W₂Mo₂Se₃Te₅ [Pm], (001) in-plane biaxial strain of +0.75%
functional: r2SCAN+D3(BJ)
atomic volume: 24.2 Å3/atom

Zn₂SSe [P3m1], (0001) in-plane biaxial strain of -2.4%
functional: GGA-PBEsol
atomic volume: 20.1 Å3/atom

NaSrGa₆ [P4/mmm]
functional: GGA-PBE
atomic volume: 21.6 Å3/atom

CdHgTe₂ [P4̄m2], (100) in-plane biaxial strain of +2%
functional: Stillinger-Weber (force field)
atomic volume: 34.6 Å3/atom

antimony selenide (Sb₂Se₃) [Pnma]
functional: PBE+D3(BJ)
atomic volume: 26.3 Å3/atom
experimental value: volume 27.09 Å³/atom (diffraction)

CsScF₄ [I4̄m2]
functional: DFT-LDA
atomic volume: 18.2 Å3/atom

rock-salt sodium bromide, 8 GPa
functional: GGA-PBE
atomic volume: 21.7 Å3/atom
experimental value: NaBr (Fm-3m) at ambient pressure: volume 26.64 Å³/atom (diffraction)

MgFeF₄ [Cmmm]
functional: PBE+U
atomic volume: 12.0 Å3/atom

strontium diazenide (SrN₂) [I4/mmm]
functional: GGA-PBEsol
atomic volume: 14.8 Å3/atom

CrZrCN [P4/mmm]
functional: MACE-MPA-0 (machine-learned potential)
atomic volume: 10.7 Å3/atom

In4AlP5 [Imm2]
functional: GGA-PBE
atomic volume: 25.1 Å3/atom

HZO (HfZrO₄) [P4̄m2], 4 GPa
functional: PET-MAD-S 1.6 (machine-learned potential)
atomic volume: 11.0 Å3/atom

tantalum pentoxide (Ta₂O₅) [Pmm2], (001) in-plane biaxial strain of -1.6%
functional: DFT-LDA
atomic volume: 11.9 Å3/atom
experimental value: unstrained Ta2O5 (Pmmm): volume 12.73 Å³/atom (diffraction)

sodium hydrogen selenate (NaHSeO₄) [P2₁/c], ε_[001] = +1.2%, uniaxial
functional: r²SCAN
atomic volume: 12.9 Å3/atom
experimental value: unstrained NaHSeO4 (P21/c): volume 13.01 Å³/atom (diffraction)

Mn2Co6As2P [Pmmn]
functional: GGA-PBE
atomic volume: 12.0 Å3/atom

Pb2HfTiO6 [Pmm2], -1% biaxial strain in the (100) plane
functional: SevenNet-0+D3(BJ) (machine-learned potential)
atomic volume: 13.4 Å3/atom